Simulation summary

RbCl2 (No. 139), +1.5% biaxial strain in the (110) plane / r²SCAN / electron effective mass: 1.54 m_e
RuCrTa2 (No. 123) / r²SCAN / lattice parameter a: 3.109 Å / lattice parameter c: 6.259 Å / D_calc: 14.14 g/cm3 / average nearest-neighbour interatomic distance: 2.680 Å
Ag2MnMgCs2S4 (No. 21) / r²SCAN / magnetic moment: 0.50 μ_B/atom
Sn3Cu12Sb (No. 42) / SOGGA (remark: doubtful: it includes the strain energy of another functional's geometry) / E_form: -0.04 eV per atom
NbCrBa2O6 (No. 225), +1.6% uniaxial strain along [111], other dimensions held / GGA-PBEsol (remark: not the ground state) / magnetic moment: 0.30 μ_B/atom
TlRbP (No. 12) / HSE06 / calculated smallest direct gap: 0.437 eV
ZrWS3Se (Pm) / r2SCAN+rVV10 / mean atomic volume: 20.6 Å^3/atom
inverse perovskite Sr3GeO (No. 62), +1.5% biaxial strain in the (001) plane, other dimensions held / GGA-PBEsol / electron effective mass: 0.14 m_e
Cd5OS4 (No. 119) / MACE-MPA-0 (machine-learned potential) / mean atomic volume: 24.0 Å^3/atom
Au6MnHf (No. 12) / HSEsol / calculated band gap Eg: 0.00 eV
Pu2O2S (No. 164), +2.4% uniaxial strain along [0001], other dimensions held / r²SCAN / magnetic moment: 2.00 μ_B/atom
AgGe2Te3 (No. 15), -2% biaxial strain in the (010) plane / GGA-PBEsol / N(E) within ~0.4 eV of EF: 0.409 states/eV per atom / E(ε) − E(0): 6.608 meV/atom / mean in-plane normal stress in the tension-positive convention: -2.120 GPa
C13H6S12 (No. 2) / PBEsol+D3(BJ) / calculated band gap Eg: 0.73 eV
ZrHg2Sb (I-4m2), -0.8% biaxial strain in the (001) plane / HSE06 / N(E) within ~0.2 eV of EF: 0.369 states/eV per atom / avg. Fermi velocity vF: 5.907 10⁵ m/s / E(ε) − E(0): 1.577 meV/atom / mean in-plane normal stress in the tension-positive convention: -1.341 GPa
Ir6TaHf2Sc3 (No. 65) / HSE06 / mean atomic volume: 16.8 Å^3/atom
In2ZnMg3P2N8 (No. 1) / PET-OMat-S (machine-learned potential) / min. optical phonon freq. at Γ (imag. as negative): 107.4 cm⁻¹
YLaBa8C10 (No. 75) / r²SCAN / D_calc: 5.104 g/cm3 / average nearest-neighbour interatomic distance: 2.551 Å / lattice parameter a: 8.842 Å / lattice parameter c: 6.021 Å / mean first-shell distance at the C site: 2.814 Å
ReCo3 (P63/mmc) / GGA-PBEsol / magnetic moment: 0.12 μ_B/atom
GaCuSi2O6 (No. 146), +1% biaxial strain in the (0001) plane / rSCAN / electron effective mass: 0.36 m_e
BiInS2 (No. 166), +0.8% biaxial strain in the (0001) plane / WC / mean atomic volume: 26.2 Å^3/atom
Pb2SeS (No. 123), -0.75% biaxial strain in the (001) plane / r²SCAN / lattice parameter a: 4.269 Å / lattice parameter c: 6.089 Å / D_calc: 7.863 g/cm3 / average nearest-neighbour interatomic distance: 3.019 Å / shortest center-to-vertex distance in the S coordination polyhedron: 3.019 Å / first-shell S bond distance (max.): 3.045 Å
SbPTe (No. 129) / r²SCAN (remark: doubtful) / N(E) within ~0.2 eV of EF: 0.533 states/eV per atom
TaTiYO6 (No. 102) / r²SCAN / mean atomic volume: 12.2 Å^3/atom
cubic SrTiO3 (Pm-3m) / LDA / mean atomic volume: 11.5 Å^3/atom [experiment: volume 11.91 Å³/atom (diffraction)]
CoCr8 (No. 139), +1.2% uniaxial strain along [100] / GGA-PBEsol / N(E) within ~0.2 eV of EF: 0.991 states/eV per atom / spin polarization near the Fermi level: 14.06 % / maximum local spin moment: 1.313 μ_B / E(ε) − E(0): 1.704 meV/atom / longitudinal stress in uniaxial tension (+) or compression (−): 4.082 GPa
InS (No. 58), +1.5% uniaxial strain along [001] / r²SCAN / electron effective mass: 0.37 m_e [experiment: unstrained InS (orthorhombic, Pnnm): electron mass 0.4 m_e]
VYS4 (No. 88) / r²SCAN / electron effective mass: 1.42 m_e
Au4Pt2Ca (No. 139) / r²SCAN / lattice parameter a: 6.896 Å / lattice parameter c: 5.461 Å / D_calc: 15.58 g/cm3 / average nearest-neighbour interatomic distance: 2.788 Å / shortest center-to-vertex distance in the Pt coordination polyhedron: 2.731 Å / first-shell Pt bond distance (max.): 2.833 Å
BaSi4O9 (No. 188) / evGW@r2SCAN / calculated smallest direct gap: 7.839 eV
K4Au2PBi (No. 38), +2% uniaxial strain along [100] / r²SCAN (remark: doubtful) / harmonic average of the effective mass of holes over crystal directions: 1.283 m_e
MgSr2BaP2O (No. 107) / GGA-PBEsol / E_form: -1.37 eV per atom
Cu2SrGeSb2 (No. 164), +2% biaxial strain in the (0001) plane / GGA-PBEsol / N(E) within ~0.2 eV of EF: 0.168 states/eV per atom / E(ε) − E(0): 6.681 meV/atom / mean in-plane normal stress in the tension-positive convention: 2.400 GPa